When ScPb$_{2}$NbO$_{6}$ (P4/mmm, no. 123) is calculated with r2SCAN meta-GGA, the volume is 13.5 A^3/atom.
When 1T-PtSe2 (P-3m1) is calculated with PET-OMAD-S (machine-learned potential) (remark: doubtful: it includes the strain energy of another functional's geometry), the heat of formation is -0.40 eV atom⁻¹.
When La$_{5}$Ag$_{4}$Al (P4/mmm, no. 123) is calculated with LDA (VWN), the near-Fermi-level density of states (DOS, window half-width ≈ 0.2 eV) is 1.006 states/eV per atom.
We ran DFT (PBEsol) on Fe$_{3}$Pt$_{12}$Al (P4/mmm, no. 123) (remark: not the ground state) and found that its magnetization M is 0.81 μB per atom.
We ran r2SCAN meta-GGA on Pb$_{2}$Cd$_{3}$SeTe$_{4}$ (I4mm, no. 107) (under 1.5 GPa pressure) and found that its calculated bandgap energy is 0.00 eV.
When KCl3 (R-3m) is calculated with r2SCAN meta-GGA, the calculated bandgap energy is 2.78 eV.
We ran HSE06+D3(BJ) on LaInS$_{3}$ (Cmc2$_{1}$, no. 36) and found that its calculated minimum vertical band gap is 2.655 eV and its median energy of optical excitations is 6.511 eV.
When RbNCO (R3m, no. 160) is calculated with r2SCAN meta-GGA (remark: without LO-TO splitting), the ω$_{max}$(Γ) is 2221 cm-1.
We ran PBEsol+SOC on Zn2GeSiAs4 (I-42m) and found that its calculated bandgap energy is 0.00 eV.
When C$_{2}$H$_{9}$N$_{11}$O$_{8}$ (C2/c, no. 15) (under 0.5 GPa pressure) is calculated with r2SCAN+D3(BJ) (remark: without LO-TO splitting), the ω$_{max}$(Γ) is 3612 cm-1.
When Ta$_{2}$Cu$_{3}$ (I4/mmm, no. 139) is calculated with EAM (force field), the volume is 13.7 A^3/atom.
When Hf$_{3}$Zr$_{3}$PtSb$_{2}$ (P$\bar{6}$2m, no. 189) (biaxially strained by +2% in the (0001) plane) is calculated with HSE06 hybrid DFT, the near-Fermi-level density of states (DOS, window half-width ≈ 0.2 eV) is 0.389 states/eV per atom and the average in-plane stress (tensile positive) is 4.740 GPa.
We ran HSE06 hybrid DFT on NaAuSe (Cmcm, no. 63) and found that its volume is 26.1 A^3/atom.
When La$_{2}$Zn$_{3}$Cd$_{5}$ (C2, no. 5) is calculated with r2SCAN meta-GGA, the heat of formation is -0.29 eV atom⁻¹.
As measured, Cu2ZnGeSe4 (I-42m) has a volume of 21.73 Å³/atom (diffraction). We ran DFT (PBEsol) on wurtz-stannite Cu$_{2}$ZnGeSe$_{4}$ and found that its volume is 21.4 A^3/atom.
We ran HSE06 hybrid DFT on Pd$_{4}$AuNiSn$_{4}$ (Pm, no. 6) and found that its volume is 18.6 A^3/atom.
When ScMnPd6 (P4/mmm) is calculated with PET-OMat-S (machine-learned potential), the wavenumber of the lowest-lying optical phonon at the Brillouin zone centre (negative if imaginary) is 93.30 cm-1.
We ran HSE06 hybrid DFT on LiLa2FeO6 (R-3) (-1% biaxial strain in the (11-20) plane) (remark: not the ground state; doubtful) and found that its electron effective mass is 1.55 m_0.
We ran TASK on Li5NI2 (Immm) and found that its calculated minimum vertical band gap is 3.840 eV.
When SrSn$_{3}$Ti$_{4}$O$_{12}$ (Amm2, no. 38) is calculated with DFT (PBEsol), the heat of formation is -2.57 eV atom⁻¹.
We ran DFT (PBEsol) on W2Mo3Ni (Cm) and found that its calculated bandgap energy is 0.00 eV.
We ran HSE06 hybrid DFT on Rb2UBr6 (Fm-3m) (+4.5% biaxial strain in the (001) plane) and found that its calculated bandgap energy is 2.93 eV.
In the lab, unstrained TaSi2 (C40, P6222) shows a density of 9140 kg/m³. In the lab, unstrained TaSi2 (CrSi2 type, P6222) shows a = 4.773, c = 6.552 Å. We ran r2SCAN meta-GGA on hexagonal TaSi$_{2}$ (biaxially strained by +0.75% in the (0001) plane) and found that its a is 4.819 Å, its cell length c is 6.539 Å, its density ρ is 8.982 g/cm³, its average distance from each atom to its closest neighbor is 2.567 Å, its shortest Ta nearest-neighbour distance is 2.606 Å and its d$_{max}$ from Ta to its first coordination shell is 2.855 Å.
We ran DFT-LDA on Ge$_{2}$S$_{3}$H$_{2}$ (R$\bar{3}$, no. 148) (under 3 GPa pressure) and found that its calculated minimum vertical band gap is 2.070 eV.
When Sr$_{2}$Ca$_{2}$AsBiO (I4mm, no. 107) (biaxially strained by -3% in the (110) plane) is calculated with PET-OMat-S+D3(BJ) (machine-learned potential), the total energy per atom referenced to zero strain is 18.38 meV/atom and the average in-plane stress (tensile positive) is -3.997 GPa.
When Ca$_{2}$PdAu$_{3}$In$_{2}$ (P3m1, no. 156) is calculated with MACE-MPA-0 (machine-learned potential) (remark: without LO-TO splitting), the ω$_{max}$(Γ) is 171 cm-1.
When GaAlSTeSe (P1) (P1 order with 43% unlike pairs) is calculated with r2SCAN+D3(BJ) (remark: doubtful: it includes the strain energy of another functional's geometry), the heat of formation is -0.77 eV atom⁻¹.
When C$_{4}$H$_{10}$N$_{2}$O$_{2}$ (Pnma, no. 62) is calculated with HSE06+D3, the calculated minimum vertical band gap is 6.172 eV and the hole effective mass m$_{h}$* harmonically averaged over directions is 3.446 m_0.
When Zn5STe4 (I-4) is calculated with DFT (PBEsol), the strong-absorption onset (α = 10 μm⁻¹) is 2.487 eV, the reflectance (589 nm) is 30.78 %, the refractive index at 589 nm is 3.479, the 589 nm extinction coefficient is 0.212, the refractive index at 193 nm is 1.402 and the 193 nm extinction coefficient is 2.492.
When CdSbP (C2) is calculated with PET-OMat-S (machine-learned potential), the volume is 27.6 A^3/atom.
We ran rev-vdW-DF2 on Sb2Si3S9 (P63/m) and found that its hole effective mass m$_{h}$* harmonically averaged over directions is 2.252 m_0.
We ran HSE06 hybrid DFT on Hf$_{5}$Co (Cmmm, no. 65) and found that its near-Fermi-level density of states (DOS, window half-width ≈ 0.2 eV) is 0.608 states/eV per atom.